Compound  Symmetry  System  expt.  Method  Average volume per atom [Å3/atom]
AgAsF₄  Cmmm  -  -  DFT-PBEsol  15.7
Ti₃Co₃GeSi₂  P-62m  -  -  DFT (LDA)  12.5
LiMg  P-6m2  -1.5% (10-10) biaxial strain  -  CHGNet 0.3.0 (machine-learned potential)  20.9
bct Sn  I4/mmm  -  volume 29.51 Å³/atom (diffraction)  GFN1-xTB (tight binding)  19.8
HfSSe  P3m1  -  -  rVV10  24.2
HfTi₃Si₄  Pmmm  -  -  MACE-MPA-0 (machine-learned potential)  15.2
Ag₄AsF  R-3m  -  -  DFT-PBEsol  16.6
AlPN₂  R3m  -  -  MACE-MPA-0 (machine-learned potential)  10.8
CaIn₂P₂  P6₃/mmc  -  volume 24.39 Å³/atom (90 K, diffraction)  DFT-PBEsol  24.2
MoCu  R-3m  -  -  DFT-PBE  14.2
InB₇N₈  Cmm2  -  -  PBE+D3(BJ)  9.9
Nb₅WC₃B₃  P3m1  external pressure of 7.5 GPa  -  DFT-PBE  11.3
antifluorite Mg₂Sn  -  external pressure of 6 GPa  Mg2Sn (Fm-3m) at ambient pressure: volume 25.73 Å³/atom (diffraction)  WC  23.3
Li₂SbNbO₆  R3  -  -  DFT-PBE  10.7
osbornite (TiN)  -  -1.5% (001) biaxial strain  unstrained TiN (Fm-3m): volume 9.49 Å³/atom (diffraction)  DFT-PBEsol  9.1
SrTiO3  P63/mmc  +3.6% biaxial strain in the (0001) plane  unstrained SrTiO3 (Pm-3m): volume 11.91 Å³/atom (diffraction)  PET-OMAD-S (machine-learned potential)  12.8